Q: What does optB86b-vdW give for an Au-on-Ag substitution (Au_Ag) in 2H delafossite AgAlO2 (substitution level 1/8) (remark: doubtful: it includes the strain energy of another functional's geometry)?
A: The energy of substitution is 0.18 eV.

Task: estimate the PBEsol result for the (100) surface of Cs3ReO4 (space group I-42m) (13.4 Å film).
Answer: calculated E_g 1.05 eV

Q: What does PBEsol give for the (10-10) surface plane of Ba3MnSb2O6 (space group P-3m1) (slab thickness = 10.0 Å)?
A: The average nearest-neighbor distance ⟨d_NN⟩ is 2.113 Å, the z_max − z_min of the slab's atomic positions is 9.106 Å and the shortest nearest-neighbor distance is 1.916 Å.

Q: What does PBEsol give for MgZr3Co2 (space group P4/mmm)?
A: The volume is 17.9 Å^3/atom.

Task: estimate the r2SCAN result for Zn2GeSi2O8 (space group C2/m).
Answer: unit-cell parameter a 12.17 Å, lattice parameter b 2.815 Å, length of lattice vector c 9.290 Å and lattice parameter β (conventional cell) 125.0 °

Task: estimate the HSE06 result for a Fe-on-In substitution (Fe_In) (site 3 of 6) in In3PAs2 (space group Pm) (4.17% Fe doping) (remark: doubtful).
Answer: calculated widest DOS gap near the Fermi level E_F 0.926 eV and calculated HOMO-LUMO energy gap ΔE_HL 0.334 eV
Experiment gives undoped In3PAs2 (alloy, F-43m) a band gap of 0.7 eV (0 K, transmission edge and photoluminescence).

Task: estimate the r2SCAN result for a neutral Ru-on-Al antisite in RuAl12 (space group Im-3) (26-atom cell, Al-rich).
Answer: formation enthalpy 1.50 eV

Task: estimate the PBEsol result for the (010) surface of AuAl (space group Pnma) (8.8 Å film).
Answer: calculated E_g 0.00 eV
Experimentally, bulk AuAl (phase not stated) has a band gap of 0 eV (metallic, no gap).

Task: estimate the PET-OMAD-S+D3(BJ) (machine-learned potential) result for a Sr-on-Ba substitution (Sr_Ba) (9-fold site) in Ba4Hf3O10 (space group I4/mmm) (substitution level 1/8).
Answer: energy of substitution 0.00 eV

Q: What does HISS give for BaNbRhO6 (space group P312)?
A: The magnetic moment is 0.22 μB/atom.

Q: What does optPBE-vdW give for a Zr-on-Ti substitution (Zr_Ti) in TiCo2Al (space group P4/mmm) (substitution level 1/8)?
A: The energy of substitution is 0.57 eV.

Q: What does r2SCAN give for neutral interstitial P (P_i) in YRh3P (space group I4mm) (25-atom simulation cell)?
A: The largest displacement of a host atom is 0.987 Å.

Task: estimate the HSE06 result for a neutral missing Te atom (v_Te) (next to 3 Cd and 3 Pb) in Pb4CdSTe4 (space group C2/m) (30-atom simulation cell).
Answer: calculated widest DOS gap near the Fermi level E_F 0.367 eV and calculated HOMO-LUMO energy gap ΔE_HL 0.328 eV

Task: estimate the r2SCAN result for Lu2AuCu (space group Pmc21).
Answer: E_form -0.61 eV/atom

Task: estimate the HSE06 result for the (001) surface plane of monoclinic NaSbS2 (slab thickness = 11.3 Å).
Answer: calculated E_g 1.52 eV
In the lab, NaSbS2 (C2/c) shows an optical gap of 1.73 eV (at room temperature, by diffuse reflectance, on a powder).

Q: What does r2SCAN+SOC give for La2Ir (space group P-3m1)?
A: The near-Fermi-level density of states (DOS, window half-width ≈ 0.2 eV) is 0.731 states/eV per atom and the average electron speed at the Fermi level is 4.029 10⁵ m/s.

Q: What does r2SCAN give for the (101) surface of Ti4CoBi2 (space group I4/mcm) (10.9 Å film)?
A: The near-Fermi-level density of states (DOS, window half-width ≈ 0.2 eV) is 0.957 states/eV per atom.

Q: What does HSE06 give for a Mn-on-Ti substitution (Mn_Ti) in TiCo2NiSi5 (space group P3m1) (substitution level 1/4) (remark: doubtful: it includes the strain energy of another functional's geometry)?
A: The energy of substitution is 1.64 eV.

Task: estimate the rev-vdW-DF2 result for a 2D sheet of Nb3TeI7 (space group P3m1) (3L) (remark: doubtful).
Answer: IP 4.25 eV

Q: What does r2SCAN give for an As-on-Si substitution (As_Si) (site 2 of 3) in SnGe12Si3 (space group P3m1) (substitution level 1/9) (remark: doubtful)?
A: The total magnetization of the cell is 0.359 Bohr magnetons and the maximum site-projected spin moment is 0.029 Bohr magnetons.

Q: What does r2SCAN give for a Zr-on-Nb substitution (Zr_Nb) (next to 12 Co, 1 Nb and 3 W) in TaNb2WCo8 (space group P3m1) (substitution level 1/6)?
A: The near-Fermi-level density of states (DOS, window half-width ≈ 0.4 eV) is 1.395 states/eV per atom.

Q: What does r2SCAN give for Nb6Mo2CoNi3Cu4 (space group Fmm2)?
A: The Ni–neighbour distance averaged over the 14 closest atoms is 2.804 Å.

Task: estimate the PBEsol result for MgLi2SiSeS3 (space group Cm) (remark: doubtful).
Answer: m_h* (harmonic average over directions) 1.373 m0

Task: estimate the HSE06 result for a 2D sheet of NbMo3S8.
Answer: electron work function 6.19 eV